NiAs-type RhBi (P63/mmc): calculated and measured properties

Volume: calculated: HISS 20.35 Å³/atom; PET-MAD-S 1.6 (machine-learned potential) 21.19 Å³/atom; WC 21.3 Å³/atom; SevenNet-l3i5 (machine-learned potential) 21.69 Å³/atom; HSE06 hybrid DFT 20.58 Å³/atom; r²SCAN+SOC 21.06 Å³/atom; r2SCAN meta-GGA 21.02 Å³/atom; r²SCAN+rVV10 20.74 Å³/atom; DFT-LDA 20.19 Å³/atom; MACE-MPA-0 (machine-learned potential) 21.36 Å³/atom; DFT (PBE) 21.61 Å³/atom; DFT (PBEsol) 20.64 Å³/atom; BEEF-vdW 22.13 Å³/atom; vdW-DF 23.1 Å³/atom | experiment: 20.55 Å³/atom (diffraction)
Superconducting temperature: calculated: PBEsol with spin–orbit coupling 4.3 K; PBEsol with spin–orbit coupling, by McMillan's formula 4.7 K; PBEsol with spin–orbit coupling, by Allen and Dynes formula 4.9 K | experiment: 2.06 K (B8_1); 2.1 K (half of normal resistance lost)
Density: calculated: DFT (PBEsol) 12.55 g/cm³; DFT (PBE) 11.98 g/cm³; r²SCAN+rVV10 12.49 g/cm³; r2SCAN meta-GGA 12.32 g/cm³ | experiment: 12.65 g/cm³ (pycnometric); 12.5 g/cm³ (powder, 293 K, annealed at 250 C, immersion in CCl4)
Lattice constant a: calculated: r2SCAN meta-GGA 4.131 Å; DFT (PBEsol) 4.114 Å; DFT (PBE) 4.177 Å | experiment: 4.075 Å (NiAs type); 4.094 Å (diffraction)
Band gap: calculated: PBEsol+DMFT 0.00 eV; HISS 0.00 eV; LDA+SOC 0.00 eV; PBEsol+SOC 0.00 eV; vdW-DF 0.00 eV; r2SCAN meta-GGA 0.00 eV; DFT (PBEsol) 0.00 eV; WC 0.00 eV; HSE06 hybrid DFT 0.00 eV; r²SCAN+SOC 0.00 eV; BEEF-vdW 0.00 eV; r²SCAN+rVV10 0.00 eV; DFT (PBE) 0.00 eV; DFT-LDA 0.00 eV | experiment: 0 eV (B8_1, a metal, no gap)
Lattice constant c: calculated: r2SCAN meta-GGA 5.688 Å; DFT (PBEsol) 5.634 Å; DFT (PBE) 5.72 Å | experiment: 5.664 Å (NiAs type, 293 K); 5.663 Å (B8_1 (NiAs type))